Simulation summary

Formula & Symmetry & System & Method & Remark & Result & observed \\
\hline
ScPdAs & No. 186 & - & r²SCAN+rVV10 & - & ΔH$_{f}$ -1.15 eV atom⁻¹ & - \\
B2 NiBe & - & wavelength: 555, thickness: 10 & PBEsol & - & lowest of the three principal plasma energies 6.57 eV; ω$_{p}$,mid/ω$_{p}$,max (principal values) 1; optical reflectance for 555 nm light 59 %; plasmonic quality factor −ε$_{1}$/ε$_{2}$ at 555 nm 0.43; CIELAB lightness 81; CIE a* 0.00 & - \\
Li$_{2}$Br$_{3}$(ClO$_{4}$) & No. 3 & - & r²SCAN+rVV10 & - & average volume per atom 20.4 A^3/atom & - \\
CrP & P-6m2 & - & r2SCAN & - & average volume per atom 12.1 A^3/atom & CrP (Pnma): volume 12.47 Å³/atom (diffraction) \\
LiGe2As3 & Cc & start: r²SCAN & G0W0 from r²SCAN & - & minimum direct G0W0 band gap (r2SCAN starting point) 1.10 eV; direct QP gap minus fundamental QP gap (G_0W_0 from r2SCAN) 0.23 eV & - \\
ScMg$_{7}$ & No. 229 & - & r2SCAN & - & average volume per atom 22.7 A^3/atom & - \\
tetragonal double perovskite Sr$_{2}$ZnWO$_{6}$ & - & - & r2SCAN & - & crystallographic density D$_{x}$ 6.92 g/cc; formation energy ΔE$_{cp}$ relative to the most competing phases -11 meV/atom; E$_{coh}$ per atom 5.72 eV atom⁻¹ & - \\
ZnC4O4 & C2/m & - & r2SCAN & - & magnetization M 0.00 μB/atom & - \\
CuZnGe & F-43m & - & r2SCAN & - & solar absorptance of a flat surface 29 %; plasmonic quality factor −ε$_{1}$/ε$_{2}$ at 633 nm 0.25; optical reflectance for 633 nm light 51 %; daylight transmittance at a film thickness of 10 nm 30 %; ΔR between polarizations at 633 nm 0 points; ω$_{p}$,mid/ω$_{p}$,max (principal values) 1 & - \\
SiN & Cmc21 & - & r2SCAN & - & average volume per atom 12.6 A^3/atom & - \\
monoclinic Cu$_{2}$GeS$_{3}$ & No. 9 & - & r2SCAN & without LO-TO splitting & highest optical phonon frequency at Γ 398 cm^-1 & - \\
Ti$_{5}$SiSb$_{2}$ & No. 140 & - & r²SCAN, from the Fermi surface & - & direction-averaged plasma frequency 2.48 eV & - \\
KLuSe$_{2}$ & No. 166 & - & HSE06 & - & average volume per atom 28.2 A^3/atom & - \\
KBS$_{2}$O$_{8}$ & No. 130 & - & r2SCAN & - & magnetization M 0.00 μB/atom & - \\
MgGaAl & No. 62 & - & PBE & - & calculated band-gap energy 0.00 eV & - \\
K2Mo5ReS6 & Pm & - & r²SCAN+rVV10 & - & average volume per atom 20.5 A^3/atom & - \\
LuInGaAl & No. 47 & - & r2SCAN & - & average volume per atom 19.9 A^3/atom & - \\
Yb$_{2}$GaGe$_{2}$ & No. 127 & - & r2SCAN & - & ΔH$_{f}$ -0.69 eV atom⁻¹ & - \\
MgMoTeO$_{6}$ & No. 18 & - & r²SCAN+rVV10 & - & low-frequency dielectric constant 14.4 & - \\
TaPdAu & Pnma & - & r2SCAN & - & crystallographic density D$_{x}$ 16.50 g/cc; formation energy ΔE$_{cp}$ relative to the most competing phases -13 meV/atom; E$_{coh}$ per atom 5.48 eV atom⁻¹; electronic density of states at the Fermi level N(E$_{F}$) 0.45 per eV per atom & - \\
NaNiF3 & Pm-3m & - & r²SCAN+U & - & ΔH$_{f}$ -2.54 eV atom⁻¹ & - \\
TeO2 & P212121 & - & G0W0 with spin-orbit coupling & - & calculated band-gap energy 4.60 eV & TeO2 (α, P41212): optical gap 3.75 eV \\
Au3AsSe3 & R3c & - & r²SCAN+rVV10 & - & low-frequency dielectric constant 12.0 & - \\
hexagonal GaTe & No. 194 & - & r²SCAN+D4 & - & ΔH$_{f}$ -0.42 eV atom⁻¹ & GaTe (C2/m): formation enthalpy -78 kJ/mol (298 K, calorimetry) \\